{"compound": "Sc4AsS3", "space_group": "I4/mmm", "method": "GGA-PBEsol", "calculated band gap [eV]": 0.00}
{"compound": "KMgAs", "space_group": "P4/nmm", "method": "the RPA on a second structure type (on r2SCAN's orbitals)", "relative energy of the half-Heusler form by the RPA [meV per atom]": 382}
{"compound": "MgSnN2", "space_group": "Pna21", "method": "AFQMC on the volume (with the RPA's size correction)", "bulk modulus by AFQMC [GPa]": 131.2, "volume by AFQMC [Å³ per atom]": 13.91, "correction by AFQMC to the volume [%]": -0.1}
{"compound": "chalcopyrite CdGeP2", "space_group": "I-42d", "system": "(001) surface", "method": "r²SCAN", "surface energy [J/m²]": 0.83}
{"compound": "CaRhGa6", "space_group": "P4/mmm", "method": "ab initio molecular dynamics (r2SCAN, at a learned potential's melting point)", "volume of the crystal at the calculated melting point, by ab initio dynamics [Å³ per atom]": 19.45}
{"compound": "Ag3Ni3TeO8", "space_group": "C2/m", "method": "r²SCAN", "energy of formation [eV per atom]": -0.82}
{"compound": "Na7O2Cl3", "space_group": "I4/mmm", "method": "HSE", "calculated band gap [eV]": 3.57}
{"compound": "CaCuBi", "space_group": "P63/mmc", "method": "r²SCAN", "energy of formation [eV per atom]": -0.58}
{"compound": "potassium hexafluoroyttrate (K3YF6)", "space_group": "P21/c", "method": "r²SCAN", "energy of formation [eV per atom]": -3.58}
{"compound": "(110) FeCoB surface", "space_group": "Fmmm", "method": "r²SCAN", "work function [eV]": 4.22}
{"compound": "Ni4Au2Si7", "space_group": "C2/m", "system": "(100) surface, no spin", "method": "r²SCAN", "surface energy [J/m²]": 1.46}
{"compound": "HfTaNb14", "space_group": "Cmmm", "system": "(110) surface", "method": "r²SCAN", "surface energy [J/m²]": 2.48}
{"compound": "Al4V2O9", "space_group": "P-3c1", "method": "HSE", "Young's modulus in HSE06 [GPa]": 277, "shear modulus [GPa]": 105.4, "bulk modulus [GPa]": 249, "shear modulus of the softest plane and direction [GPa]": 73.7}
{"compound": "CsBO2", "space_group": "R-3c", "method": "r²SCAN", "density [g/cm³]": 3.86, "energy above competing phases [meV/atom]": -54, "cohesive energy [eV/atom]": 5.57, "measured": "CsBO2 (cubic): density 3.7 g/cm³ (approximate)"}
{"compound": "(0001) Ca2Al3Si surface", "space_group": "P6/mmm", "method": "r²SCAN", "surface energy [J/m²]": 0.97}
{"compound": "Ni2Te3O8", "space_group": "C2/c", "system": "u: 7.0, double counting: following, bands: r2scan, kelvin: 600", "method": "r2SCAN+DMFT at 600 K with U = 7 eV, paramagnetic", "paramagnet's gap by DMFT [eV]": 4.1, "paramagnet's largest lasting local moment along one axis by DMFT [μB]": 1.86, "largest instantaneous local moment along one axis by DMFT [μB]": 1.90}
{"compound": "CsCO2N4", "space_group": "P-1", "method": "diffusion Monte Carlo on cohesion (with LDA's fixed nodes)", "cohesive energy by diffusion Monte Carlo [eV per atom]": 4.16}
{"compound": "SrAlH5", "space_group": "Pbcm", "method": "HSE", "calculated band gap [eV]": 3.85}
{"compound": "ZrIrSi", "space_group": "Pnma", "method": "PBEsol with the coupling to phonons", "Sommerfeld coefficient γ [mJ/(mol K²)]": 6.74}
{"compound": "Sr6Rh5O15", "space_group": "R32", "system": "double counting: fixed, bands: r2scan, kelvin: 600", "method": "r2SCAN+DMFT at 600 K with a fixed double counting, paramagnetic", "paramagnet's largest lasting local moment along one axis by DMFT [μB]": 0.77, "largest instantaneous local moment along one axis by DMFT [μB]": 1.42}
{"compound": "Sc3P", "space_group": "Cmcm", "system": "spin-unpolarized", "method": "r²SCAN", "shear modulus [GPa]": 52.6, "Young's modulus [GPa]": 129}
{"compound": "Tutton salt Rb2Zn(SO4)2·6H2O", "method": "r2SCAN+U+rVV10", "bulk modulus [GPa]": 30}
{"compound": "(010) LiLaNi surface", "space_group": "Pnma", "system": "spin-unpolarized", "method": "r²SCAN", "work function [eV]": 2.72}
{"compound": "SiSb", "space_group": "P-6m2", "method": "r²SCAN", "volume [Å³ per atom]": 32.9}
{"compound": "(201) Na2CaI4 surface", "space_group": "Cmmm", "method": "r2SCAN+rVV10", "ionization potential [eV]": 6.45}
{"compound": "MgBe2Te3", "space_group": "Cmc21", "method": "HSE", "calculated least direct gap [eV]": 3.37}
{"compound": "Sr2FeH6", "space_group": "Fm-3m", "method": "the RPA on a reaction (on r2SCAN's orbitals)", "energy to give off H2 by the RPA [eV per molecule]": 0.95}
{"compound": "YAlSe3", "space_group": "Ama2", "method": "diffusion Monte Carlo on cohesion (with LDA's fixed nodes)", "cohesive energy by diffusion Monte Carlo [eV per atom]": 4.71}
{"compound": "YCo2GaC", "space_group": "Cmcm", "method": "r²SCAN", "net moment [μB per atom]": 0.00}
{"compound": "SnVO2", "space_group": "R-3m", "method": "r²SCAN", "remark": "the magnetic order is undecided", "net moment [μB per atom]": 0.00}
{"compound": "pyrite-type copper diselenide", "method": "the RPA on a reaction (on r2SCAN's orbitals, with some energies from r2SCAN)", "remark": "from its rivals", "mean voltage with Li down to 0.05 V by the RPA [V]": 1.85}
{"compound": "NaAsS2", "space_group": "P21/c", "method": "r2SCAN+rVV10", "volume [Å³ per atom]": 22.7, "measured": "volume 23.00 Å³/atom (diffraction)"}